* RbK2LuBr6 [R3]: r2SCAN+SOC mean atomic volume 39 Å^3/atom
* calcite CaCO3 [R-3c], at 4 GPa: SevenNet-0+D3(BJ) (machine-learned potential) mean atomic volume 12 Å^3/atom [experiment: CaCO3 (R-3c) at ambient pressure: volume = 12.24 Å³/atom (diffraction)]
* orthorhombic BeHg2Cd2S5 [Imm2]: HSE06 mean atomic volume 23 Å^3/atom
* orthorhombic SrZn2O3 [Immm], ε_biax = -3% in the (001) plane: MS1 mean atomic volume 12 Å^3/atom
* monoclinic Ti2WC2 [Cm]: HSE06 mean atomic volume 11 Å^3/atom
* wurtzite ZnTe [P63mc]: HSE06 mean atomic volume 29 Å^3/atom [experiment: volume = 27.59 Å³/atom (diffraction)]
* tetragonal Cu2ZnSnS4 [I-42m]: LDA mean atomic volume 19 Å^3/atom [experiment: Cu2ZnSnS4 (I-4): volume = 20.02 Å³/atom (293 K, diffraction)]
* Zr4Ti2O3 [C2/m]: SevenNet-0 (machine-learned potential) mean atomic volume 14 Å^3/atom
* rhombohedral PtAs2O2 [R-3m], external pressure of 3 GPa: rVV10 mean atomic volume 16 Å^3/atom
* BaCaMg2In2 [P-3m1]: vdW-DF-cx mean atomic volume 30 Å^3/atom
* ScO2 [C2/m], -1.5% uniaxial strain along [100]: BLYP mean atomic volume 11 Å^3/atom
* orthorhombic Ba2Ga3Si [Amm2]: r2SCAN+SOC mean atomic volume 28 Å^3/atom
* orthorhombic Na2Pd3O4 [Immm], uniaxial strain ∥ [001]: +2%: HSE06 mean atomic volume 12 Å^3/atom
* SiSn [P63mc]: LDA mean atomic volume 27 Å^3/atom
* tetragonal Al3PSb2 [I-4m2], ε_biax = -3% in the (001) plane: PET-OMAD-S (machine-learned potential) mean atomic volume 25 Å^3/atom
* monoclinic CdMgAsO4F [C2/c]: r2SCAN mean atomic volume 12 Å^3/atom